| Crystal | Symmetry | Case | Theory | Remark | Result | measured |
|---|---|---|---|---|---|---|
| (001) TiAl3-type Ga₃Ta surface | - | - | DFT (r2SCAN) | - | surface formation energy 1.36 J/m² | - |
| Pd-Cu compound PdCu₄ | P4₂/m | - | DFT-PBE | - | net magnetization 0.00 Bohr magnetons per atom | - |
| Mg-Hf-Pd compound Mg₂Hf₂Pd | I4/mmm | (001) surface plane | PET-MAD, on a structure that it relaxed and DFT didn't | - | MLIP adsorption energy E_ads of H at the MLIP-relaxed geometry -0.39 eV; CO adsorption energy from relaxation with a machine-learned potential -1.87 eV; MLP-predicted Ead of H minus that of CO on the MLP-relaxed structure 1.48 eV | - |
| thallium zinc selenide (Tl₂ZnSe₂) | P4̄m2 | - | HSE06+D3 | - | formation energy from the elements -0.48 eV/atom | - |
| type-B CoSi₂/Si interface at a doping concentration of 1 × 10²⁰ cm⁻³ | - | - | PBE | - | electron Schottky barrier 0.385 eV; work of separation 2.79 J/m²; depth of EF in the slab's own bands 0.00 eV; log10 specific contact resistivity, p-type -8.44 Ω cm² | - |
| Cs-Ba-Sn compound CsBa₂Sn₆ | P3̄m1 | - | DFT-PBE | - | formation energy from the elements -0.47 eV/atom | - |
| TcO3F | Cmc21 | - | r2SCAN+rVV10 | - | formation energy from the elements -1.60 eV/atom | - |
| 34 nm P-doped Si (4×10²⁰ cm⁻³) on B-doped Si (5×10¹⁸ cm⁻³) after annealing at 1150 °C for 0.001 s with 3 times the interstitial concentration | - | - | r2SCAN solubility by mass action in a pair-diffusion simulation | - | active dopant concentration at the surface 24.4 10¹⁹ cm⁻³ | - |
| ClV⁺ in strained 3C-SiC (1 back C atom, ε = (−2, −1.6, 0)%) | - | - | r2SCAN hyperfine tensor | - | dipolar part b of the ¹³C hyperfine tensor at C1 31.8 MHz | - |
| B2 TiRu | Pm-3m | - | DFT (r2SCAN) | - | formation energy from the elements -0.84 eV/atom | formation enthalpy = -154 kJ/mol, or -0.7981 eV/atom (calorimetry) |
| LiOH | P3̄m1 | - | r2SCAN+rVV10 | - | theoretical density 1.54 g/cc; formation energy ΔEcp relative to the most competing phases 42 meV/atom | LiOH (P4/nmm): density = 1430 kg/m³ |
| neptunium tungsten oxide (NpWO₆) | P1̄ | - | DFT (r2SCAN) | - | average volume per atom 15.2 Å³/atom | - |
| CoTiS2 | P-3m1 | - | DFT (r2SCAN) | - | formation energy from the elements -1.03 eV/atom | - |
| Hg in Al16Ga14In6N36 | - | - | HSE06 level and multiphonon plus radiative capture, with detailed balance | - | peak temperature in the DLTS spectrum 526 K | - |
| potassium sodium magnesium hydride (K₂NaMgH₅) | P4/nmm | element: Na, temperature: 600, vacancies: 2 | PET-MAD corrected by r2SCAN, by classical dynamics | an upper limit | log₁₀ of the sodium self-diffusion coefficient (or its upper limit) from molecular dynamics with a DFT-corrected interatomic potential at 600 K with 2% of Na sites vacant -5.52 cm²/s; log σ_ion (or upper bound) for Na at T = 600 K and 2% Na-site vacancy concentration -1.25 log₁₀ of S/cm | - |
| Ba-Ac-Pb compound Ba₂AcPb | Fm3̄m | (111) surface plane | r2SCAN+rVV10 | perhaps lowered by a distortion | surface formation energy 0.16 J/m² | - |
| Ca₃PBrCl₂ | P4/mmm | - | DFT-PBEsol | - | calculated Eg^dir 1.55 eV | - |
| Ba-Pt-Ag compound Ba₂PtAg | Pmn2₁ | (001) surface plane, another termination | DFT (r2SCAN) | - | surface formation energy 0.51 J/m² | - |
| Th | Fm-3m | (211) surface | DFT-PBE | - | work function 3.31 eV | Th (fcc (α-Th), Fm-3m): work function = 3.4 eV |
| Rb-La-Pt compound RbLaPt₄ | R3̄m | - | r2SCAN+rVV10 | - | net magnetization 0.00 Bohr magnetons per atom | - |
| Zn₅O₁₀P₂ | P2₁/c | - | DFT (r2SCAN) | - | net magnetization 0.00 Bohr magnetons per atom | - |
| Au-Ga compound Au₅Ga | P6₃/mcm | (101̄0) surface plane | DFT (r2SCAN) | - | work function 4.70 eV | - |
| MnBrCl | Pmmn | - | r2SCAN+rVV10 | - | net magnetization 0.00 Bohr magnetons per atom | - |
| CuBa₂O₂Br | R3̄m | - | DFT (r2SCAN) | - | calculated Eg^dir 2.55 eV | - |